HSE06 run on Ba₂BiO₆Ta (space group C2/m) finished: computed VBM–CBM gap = 3.5 eV; vs lab value: Ba2BiO6Ta (R-3): band gap = 3.2 eV (film, 40 nm, optical absorption)
r²SCAN run on Al₄GaSc₅ (space group P4/mmm) finished: number of electrons in occupied 3d states per Sc atom = 2.0, occupied Sc 3d band centre relative to E_F = -1.94 eV, number of electrons in occupied 4s states per Ga atom = 1.2, occupied Ga 4s band centre relative to E_F = -6.85 eV, number of electrons in occupied 4p states per Ga atom = 2.4, occupied Ga 4p band centre relative to E_F = -2.76 eV
r²SCAN+rVV10 run on beta-Bi₂Rh finished: Rh 4d partial density of states at the Fermi level per eV per Rh atom = 0.17, Bi 6s partial density of states at the Fermi level per eV per Bi atom = 0.013, Bi 6p partial density of states at the Fermi level per eV per Bi atom = 0.16
r²SCAN+rVV10 run on Ag2Cl13 (space group P-1) finished: formation energy per atom = -0.3 eV per atom
r²SCAN run on RuSc₂Y (space group Immm) finished: principal component of the electric field gradient at the ruthenium site = 8.24 ×10²¹ V/m², (V_xx − V_yy)/V_zz at the Ru site = 0.69, magnitude of e²qQ/h at the Ru site = 91.6 MHz, highest Ru NQR frequency = 25.5 MHz
r²SCAN run on AgCu₂GeS₄ (space group I-42m) finished: imaginary part of the interband dielectric function at 3 eV = 2.6, imaginary part of the interband dielectric function at 5 eV = 7.4
r²SCAN+U run on PaHfMoO6 (space group P-31c) finished: average spin moment per Mo atom including induced moments = 3 Bohr magnetons
HSE06 run on C3H7NO2S (space group P212121) finished: computed VBM–CBM gap = 6.2 eV; vs lab value: optical gap = 4.68 eV (powder, UV transmission in KBr pellet)
r²SCAN run on Ca3Cu4Si4 (space group Immm) finished: stiffness coefficient c44 = 45.2 GPa, stiffness coefficient c55 = 43.8 GPa, stiffness coefficient c66 = 39.9 GPa
r²SCAN run on CoLa₄Si (space group P-1) finished: number of electrons in occupied 3p states per Si atom = 2.9, occupied Si 3p band centre relative to E_F = -1.72 eV
HSE06 run on Cl₄F₂TaTl₂ (space group C2/m) finished: computed direct gap E_g^dir = 2.16 eV
r²SCAN+rVV10 run on C₁₃H₁₆N₄O₂ (space group P-1) finished: CBM effective mass = 2.70 m_0
r²SCAN run on BaZnAl3 (space group I4mm) finished: average interband ε₂ between 800 and 2500 nm = 26
r²SCAN run on Ba2ScInO6 (space group Fm-3m) finished: number of electrons in occupied 5p states per In atom = 0.7, occupied In 5p band centre relative to E_F = -2.84 eV, number of electrons in occupied 2p states per O atom = 5.0, occupied O 2p band centre relative to E_F = -1.52 eV
r²SCAN run on Ca5V3O13 (space group P63/m) finished: principal component of the electric field gradient at the vanadium site = -2.56 ×10²¹ V/m², (V_xx − V_yy)/V_zz at the V site = 0.65, magnitude of e²qQ/h at the V site = 3.22 MHz, highest V NQR frequency = 0.659 MHz
r²SCAN run on Ag₃MgSr₂ (space group Cm) finished: imaginary part of the interband dielectric function at 0.5 eV = 62, imaginary part of the interband dielectric function at 0.75 eV = 36, imaginary part of the interband dielectric function at 1 eV = 23, imaginary part of the interband dielectric function at 1.25 eV = 24, imaginary part of the interband dielectric function at 1.5 eV = 18, imaginary part of the interband dielectric function at 2 eV = 12